First-principles data

## Cd4HgTe2Se3 (Cm), +3% biaxial strain in the (100) plane, other dimensions held
SevenNet-l3i5 (machine-learned potential) results
E_strained − E_unstrained: 14.98 meV/atom
average in-plane stress (tensile positive): 2.306 GPa

## MnPt₄Zn₃ (Pmmm, no. 47)
DFT-HSE06 results
electronic density of states near the Fermi level (within about 0.2 eV): 0.177 states/eV per atom
spin polarization around the Fermi energy: -8.63 %
largest atomic spin magnetic moment: 4.393 μ_B

## double perovskite barium magnesium tungstate (Fm3̄m, no. 225)
DFT-HSE06 results
calculated energy gap: 4.28 eV

## Al₄Se₄TeS (Pmm2, no. 25), +3% biaxial strain in (100), no Poisson relaxation
mBJ results
calculated energy gap: 2.89 eV

## Zr₄TiAl₃ (Fmmm, no. 69)
PBEsol+DMFT results
largest local d moment surviving at long times in the paramagnet: 0.609 μ_B
largest instantaneous d-electron local moment: 1.716 μ_B
mass enhancement m*/m: 1.218

## Hf₂Zr₃N₄ (P3̄m1, no. 164)
DFT (LDA) results
remark: doubtful: the average over energy may be far from the value at the Fermi level itself, and can even change the other way
electronic density of states near the Fermi level (within about 0.2 eV): 0.452 states/eV per atom

## HfZrSn₂O₈ (P422, no. 89)
WC results
remark: doubtful: it includes the strain energy of another functional's geometry
formation energy: -2.69 eV atom⁻¹

## 6H-zinc sulphide, -2% (101̄0) biaxial strain
DFT-HSE06 results
calculated E_g (direct): 3.382 eV
E_strained − E_unstrained: 7.509 meV/atom
average in-plane stress (tensile positive): -2.640 GPa
lab value: unstrained ZnS (6H, P63mc): band gap 3.84 eV

## Cs₃H₂F (I4/mmm, no. 139)
PET-MAD-S 1.6 (machine-learned potential) results
atomic volume: 30.0 Å³/atom

## Ba₂V₂O₅ (P4/mmm, no. 123)
DFT-PBEsol results
formation energy: -2.59 eV atom⁻¹

## Cu₆Fe₂SnS₈ (P4̄m2, no. 115), +1.5% (001) biaxial strain
DFT-PBEsol results
remark: not the ground state
electronic density of states near the Fermi level (within about 0.4 eV): 0.464 states/eV per atom
spin polarization around the Fermi energy: 22.90 %
largest atomic spin magnetic moment: 2.138 μ_B
E_strained − E_unstrained: 2.523 meV/atom
average in-plane stress (tensile positive): 1.658 GPa

## TiAu₄ (Pnma, no. 62)
DFT-r2SCAN results
a: 4.981 Å
unit-cell parameter b: 4.816 Å
c lattice constant: 14.17 Å
calculated density: 16.33 g cm⁻³
mean distance to the closest neighbouring atom: 2.784 Å
shortest Au nearest-neighbour distance: 2.761 Å

## MoPt₅Cu₄ (P4/mmm, no. 123), +1% (001) biaxial strain
DFT-PBEsol results
calculated energy gap: 0.00 eV

## orthorhombic perovskite potassium niobium oxide, under 5 GPa pressure
AM05 results
atomic volume: 12.5 Å³/atom
lab value: KNbO3 (Amm2) at ambient pressure: volume 12.94 Å³/atom (diffraction)

## Nb₃VS₁₀ (Pm, no. 6)
DFT-PBEsol results
formation energy: -0.61 eV atom⁻¹

## MnAl6 (Cmcm), +2.4% shear strain between [001] and [100]
MACE-MPA-0 (machine-learned potential) results
E_strained − E_unstrained: 0.897 meV/atom
tangential stress: 0.800 GPa